DFT results

| formula | space group | system | experimental value | theory | result |
|---|---|---|---|---|---|
| MgNbVO$_2$F$_8$ | No. 8 | - | - | r²SCAN+D3(BJ) | lattice constant a 8.713 Å; lattice constant b 6.534 Å; density 3.055 g/cm³; mean distance to the nearest neighbour 1.815 Å; β of the conventional cell 117.5 °; shortest distance from F to its first shell of neighbours 1.823 Å |
| CuGa$_3$As$_2$Te$_2$ | No. 115 | - | - | hybrid DFT (HSE06) | lattice constant a 4.126 Å; lattice constant c 11.84 Å; density 5.585 g/cm³; mean distance to the nearest neighbour 2.513 Å |
| LiNbPtZn | No. 216 | - | - | DFT (r2SCAN) | lattice constant a 6.151 Å; density 10.28 g/cm³; mean distance to the nearest neighbour 2.663 Å |
| CaMg$_2$Sb$_2$ | No. 164 | - | a = 4.66, c = 7.58 Å (Al2CaSi2 type, X-ray diffraction), density = 3.95 g/cm³ (Al2CaSi2 type, direct density measurement) | DFT (r2SCAN) | lattice constant a 4.662 Å; lattice constant c 7.577 Å; density 3.868 g/cm³; mean distance to the nearest neighbour 2.933 Å; shortest distance from Ca to its first shell of neighbours 3.276 Å; longest distance from Ca to its first shell of neighbours 3.276 Å |
| Ba$_3$SiO$_5$ | No. 215 | - | - | DFT (r2SCAN) | lattice constant a 5.489 Å; density 5.223 g/cm³; mean distance to the nearest neighbour 2.122 Å; mean distance from Ba to its 6 nearest neighbours 2.721 Å |
| TaNbGe | No. 69 | uniaxial strain ∥ [001]: -2% | - | DFT (r2SCAN) | lattice constant a 5.330 Å; lattice constant b 8.772 Å; lattice constant c 8.598 Å; density 11.45 g/cm³; mean distance to the nearest neighbour 2.661 Å; shortest distance from Ta to its first shell of neighbours 2.677 Å |
| GaAlB$_2$N$_4$ | No. 8 | -2.4% isotropic strain within the (100) plane | - | DFT (r2SCAN) | lattice constant a 10.51 Å; lattice constant b 2.774 Å; lattice constant c 4.887 Å; density 4.521 g/cm³; mean distance to the nearest neighbour 1.646 Å; shortest distance from N to its first shell of neighbours 1.516 Å |
| Hf$_6$N$_2$O | No. 162 | - | - | DFT (r2SCAN) | lattice constant a 5.575 Å; lattice constant c 5.110 Å; density 13.46 g/cm³; mean distance to the nearest neighbour 2.243 Å; shortest distance from Hf to its first shell of neighbours 2.238 Å; longest distance from Hf to its first shell of neighbours 2.278 Å |
| δ′-NbN | - | uniaxial strain ∥ [0001]: -0.8% | unstrained NbN (δ', anti-NiAs type, P63/mmc): a = 2.968, c = 5.549 Å (298 K); unstrained NbN (δ, cubic, Fm-3m): density = 8.3 g/cm³ | DFT (r2SCAN) | lattice constant a 2.974 Å; lattice constant c 5.539 Å; density 8.370 g/cm³; mean distance to the nearest neighbour 2.206 Å; shortest distance from N to its first shell of neighbours 2.206 Å; longest distance from N to its first shell of neighbours 2.206 Å |
| Mg$_3$NiO$_4$ | No. 221 | - | - | hybrid DFT (HSE06) | lattice constant a 4.190 Å; density 4.417 g/cm³; mean distance to the nearest neighbour 2.095 Å; shortest distance from Mg to its first shell of neighbours 2.095 Å; longest distance from Mg to its first shell of neighbours 2.095 Å |
| Au2Tl2I3Br5 | P1 | - | - | r²SCAN+rVV10 | lattice constant a 7.886 Å; lattice constant b 7.893 Å; lattice constant c 8.438 Å; density 6.308 g/cm³; mean distance to the nearest neighbour 2.659 Å; shortest distance from Tl to its first shell of neighbours 3.357 Å |
| Sc$_2$InAl$_3$N$_6$ | No. 164 | +1.6% isotropic strain within the (0001) plane | - | DFT (r2SCAN) | lattice constant a 3.100 Å; lattice constant c 14.87 Å; density 4.961 g/cm³; mean distance to the nearest neighbour 2.144 Å; shortest distance from Sc to its first shell of neighbours 2.224 Å; longest distance from Sc to its first shell of neighbours 2.225 Å |
| GaCl$_2$I | No. 2 | at 1 gigapascals | - | HSE06+D3 | lattice constant a 6.611 Å; lattice constant b 6.607 Å; lattice constant c 7.206 Å; density 3.613 g/cm³; mean distance to the nearest neighbour 2.250 Å; shortest distance from Ga to its first shell of neighbours 2.127 Å |
| Li2LuO6I | R-3 | at 8 GPa | - | DFT (r2SCAN) | lattice constant a 5.031 Å; lattice constant c 14.50 Å; density 6.454 g/cm³; mean distance to the nearest neighbour 1.899 Å |
| Ga$_3$AlP$_2$As$_2$ | No. 160 | - | - | DFT (r2SCAN) | lattice constant a 3.934 Å; lattice constant c 38.54 Å; density 4.319 g/cm³; mean distance to the nearest neighbour 2.392 Å; shortest distance from Al to its first shell of neighbours 2.370 Å; longest distance from Al to its first shell of neighbours 2.425 Å |
| Mg4ZnO5 | I4/mmm | at 12 GPa | - | DFT (r2SCAN) | lattice constant a 2.920 Å; lattice constant c 20.64 Å; density 4.577 g/cm³; mean distance to the nearest neighbour 2.052 Å; shortest distance from Zn to its first shell of neighbours 2.065 Å; longest distance from Zn to its first shell of neighbours 2.097 Å |
| alpha-GeTe | R3m | - | a = 4.163 Å (powder X-ray diffraction), density = 6.19 g/cm³ (298 K) | hybrid DFT (HSE06) | lattice constant a 4.179 Å; lattice constant c 10.94 Å; density 6.028 g/cm³; mean distance to the nearest neighbour 2.814 Å; shortest distance from Te to its first shell of neighbours 2.814 Å; longest distance from Te to its first shell of neighbours 3.264 Å |
| Cu$_2$ZnSiSe$_2$Te$_2$ | No. 42 | uniaxial strain ∥ [001]: -1% | - | DFT (r2SCAN) | lattice constant a 8.127 Å; lattice constant b 8.243 Å; lattice constant c 11.34 Å; density 5.540 g/cm³; mean distance to the nearest neighbour 2.430 Å; shortest distance from Cu to its first shell of neighbours 2.412 Å |
| ScTiZr$_6$Cu$_4$ | No. 107 | +1.2% isotropic strain within the (001) plane | - | DFT (r2SCAN) | lattice constant a 4.537 Å; lattice constant c 22.05 Å; density 6.545 g/cm³; mean distance to the nearest neighbour 2.820 Å; shortest distance from Sc to its first shell of neighbours 2.717 Å; longest distance from Sc to its first shell of neighbours 2.717 Å |
| Ca$_2$AuO$_2$Br | No. 166 | -4.5% isotropic strain within the (0001) plane | - | DFT (r2SCAN) | lattice constant a 3.626 Å; lattice constant c 29.48 Å; density 5.773 g/cm³; mean distance to the nearest neighbour 2.251 Å; shortest distance from O to its first shell of neighbours 2.018 Å; longest distance from O to its first shell of neighbours 2.192 Å |
| V$_2$TaSn | No. 63 | -0.75% isotropic strain within the (001) plane | - | DFT (r2SCAN) | lattice constant a 6.059 Å; lattice constant b 9.294 Å; lattice constant c 4.562 Å; density 10.38 g/cm³; mean distance to the nearest neighbour 2.653 Å; shortest distance from Ta to its first shell of neighbours 2.624 Å |
| ScInN$_2$ | No. 166 | +0.8% isotropic strain within the (0001) plane | - | DFT (r2SCAN) | lattice constant a 3.291 Å; lattice constant c 15.62 Å; density 6.383 g/cm³; mean distance to the nearest neighbour 2.287 Å; shortest distance from Sc to its first shell of neighbours 2.271 Å; longest distance from Sc to its first shell of neighbours 2.271 Å |
| ScGaN$_2$ | No. 8 | - | - | hybrid DFT (HSE06) | lattice constant a 11.39 Å; lattice constant b 3.384 Å; lattice constant c 6.069 Å; density 4.751 g/cm³; mean distance to the nearest neighbour 1.978 Å; β of the conventional cell 121.5 ° |
| CaGeO$_3$ perovskite | No. 62 | uniaxial strain ∥ [001]: +0.5% | CaGeO3 (orthorhombic GdFeO3-type perovskite, Pnma): a = 5.261, b = 5.27, c = 7.447 Å (single crystal, 300 K, Pbnm setting, single-crystal X-ray diffraction, on the paper's own axes); unstrained CaGeO3 (perovskite, Pnma): density = 5.17 g/cm³ | DFT (r2SCAN) | lattice constant a 5.280 Å; lattice constant b 7.435 Å; lattice constant c 5.287 Å; density 5.142 g/cm³; mean distance to the nearest neighbour 1.984 Å; shortest distance from O to its first shell of neighbours 1.894 Å |